{"formula": "D022 Al3Ti", "sg": "I4/mmm", "case": "-2.4% [110] uniaxial strain", "xc": "EAM (force field)", "remark": "doubtful: it relaxed to a cell whose proportions differ from the given one's by over 8%; without LO-TO splitting", "highest phonon wavenumber at q = 0 (without LO–TO splitting) [1/cm]": 289}
{"formula": "rock salt CaSe", "sg": "Fm-3m", "experiment": "highest zone-centre phonon 168 cm⁻¹ (single crystal, infrared reflection)", "xc": "rev-vdW-DF2", "remark": "without LO-TO splitting", "highest phonon wavenumber at q = 0 (without LO–TO splitting) [1/cm]": 183}
{"formula": "tetragonal WSi2", "sg": "I4/mmm", "case": "-1% uniaxial strain along [100]", "experiment": "WSi2 (I4/mmm): highest zone-centre phonon 450 cm⁻¹ (film, Raman scattering)", "xc": "MACE-MPA-0 (machine-learned potential)", "remark": "without LO-TO splitting", "highest phonon wavenumber at q = 0 (without LO–TO splitting) [1/cm]": 410}
{"formula": "GeIrPd", "sg": "P63/mmc", "xc": "MACE-MPA-0 (machine-learned potential)", "remark": "without LO-TO splitting", "highest phonon wavenumber at q = 0 (without LO–TO splitting) [1/cm]": 239}
{"formula": "PtSiZr", "sg": "F-43m", "case": "under biaxial strain of -0.5% in the (001) plane", "xc": "DFT-PBE", "remark": "without LO-TO splitting", "highest phonon wavenumber at q = 0 (without LO–TO splitting) [1/cm]": 261}
{"formula": "Mg3SeTe2", "sg": "Imm2", "xc": "MACE-MPA-0 (machine-learned potential)", "remark": "without LO-TO splitting", "highest phonon wavenumber at q = 0 (without LO–TO splitting) [1/cm]": 254}
{"formula": "HfO5Sc2", "sg": "Cmc21", "xc": "MACE-MPA-0 (machine-learned potential)", "remark": "without LO-TO splitting", "highest phonon wavenumber at q = 0 (without LO–TO splitting) [1/cm]": 708}
{"formula": "TaNbV2O10", "sg": "Pm", "xc": "DFT (r2SCAN)", "remark": "without LO-TO splitting", "highest phonon wavenumber at q = 0 (without LO–TO splitting) [1/cm]": 995}
{"formula": "BP", "sg": "P63/mmc", "experiment": "BP (zinc blende, F-43m): highest zone-centre phonon 794 cm⁻¹ (300 K, Raman scattering)", "xc": "optB88-vdW", "remark": "without LO-TO splitting", "highest phonon wavenumber at q = 0 (without LO–TO splitting) [1/cm]": 965}
{"formula": "InN", "sg": "F-43m", "case": "-3% biaxial strain in the (001) plane", "experiment": "InN (F-43m): highest zone-centre phonon 457 cm⁻¹ (film, Raman scattering)", "xc": "PET-OMat-S (machine-learned potential)", "remark": "without LO-TO splitting", "highest phonon wavenumber at q = 0 (without LO–TO splitting) [1/cm]": 468}
{"formula": "ordered CuIn0.5Ga0.5O2", "sg": "P-3m1", "xc": "DFT (LDA)", "remark": "without LO-TO splitting", "highest phonon wavenumber at q = 0 (without LO–TO splitting) [1/cm]": 744}
{"formula": "BiK2NbO6", "sg": "R3", "xc": "MACE-MPA-0 (machine-learned potential)", "remark": "without LO-TO splitting", "highest phonon wavenumber at q = 0 (without LO–TO splitting) [1/cm]": 646}
{"formula": "Cr2Se3", "sg": "R-3", "case": "fixed Cr2S3 cell", "xc": "MACE-MPA-0 (machine-learned potential)", "remark": "without LO-TO splitting", "highest phonon wavenumber at q = 0 (without LO–TO splitting) [1/cm]": 252}
{"formula": "ordered SnS0.5Se0.5", "sg": "P4/mmm", "case": "-1.6% [100] uniaxial strain", "xc": "DFT-PBEsol", "remark": "without LO-TO splitting", "highest phonon wavenumber at q = 0 (without LO–TO splitting) [1/cm]": 97}
{"formula": "ordered In0.75Ga0.25Se0.5S0.5", "sg": "P3m1", "case": "at a pressure of 3 GPa", "xc": "PBE+D3(BJ)", "remark": "without LO-TO splitting", "highest phonon wavenumber at q = 0 (without LO–TO splitting) [1/cm]": 298}
{"formula": "C4MoTi2Zr", "sg": "P2/m", "xc": "PET-MAD-S 1.6 (machine-learned potential)", "remark": "without LO-TO splitting", "highest phonon wavenumber at q = 0 (without LO–TO splitting) [1/cm]": 727}
{"formula": "half-Heusler AsCoZr", "xc": "MACE-MPA-0 (machine-learned potential)", "remark": "without LO-TO splitting", "highest phonon wavenumber at q = 0 (without LO–TO splitting) [1/cm]": 244}
{"formula": "CuIn2Ni", "sg": "P2/m", "xc": "DFT (LDA)", "remark": "without LO-TO splitting", "highest phonon wavenumber at q = 0 (without LO–TO splitting) [1/cm]": 261}
{"formula": "HfSi5N8", "sg": "R-3m", "xc": "DFT (r2SCAN)", "remark": "without LO-TO splitting", "highest phonon wavenumber at q = 0 (without LO–TO splitting) [1/cm]": 958}
{"formula": "SrCeAlO4", "sg": "I4mm", "xc": "PET-OMat-S (machine-learned potential)", "remark": "without LO-TO splitting", "highest phonon wavenumber at q = 0 (without LO–TO splitting) [1/cm]": 656}
{"formula": "ordered Cd0.5Zn0.5Cl2", "case": "free-standing 2D crystal, isotropic in-plane strain of +2.4%", "xc": "DFT-PBE", "remark": "without LO-TO splitting", "highest phonon wavenumber at q = 0 (without LO–TO splitting) [1/cm]": 233}
{"formula": "Ruddlesden-Popper O4Sr2Ti", "experiment": "highest zone-centre phonon 578 cm⁻¹ (powder, Raman)", "xc": "DFT-PBE", "remark": "without LO-TO splitting", "highest phonon wavenumber at q = 0 (without LO–TO splitting) [1/cm]": 537}
{"formula": "ordered In0.125Ga0.125Al0.75N", "sg": "C2/m", "xc": "MACE-MPA-0 (machine-learned potential)", "remark": "without LO-TO splitting", "highest phonon wavenumber at q = 0 (without LO–TO splitting) [1/cm]": 756}
{"formula": "rock salt NSc", "sg": "Fm-3m", "experiment": "NSc (Fm-3m): highest zone-centre phonon 340.7 cm⁻¹ (film, spectroscopic ellipsometry)", "xc": "DFT-PBEsol", "remark": "without LO-TO splitting", "highest phonon wavenumber at q = 0 (without LO–TO splitting) [1/cm]": 304}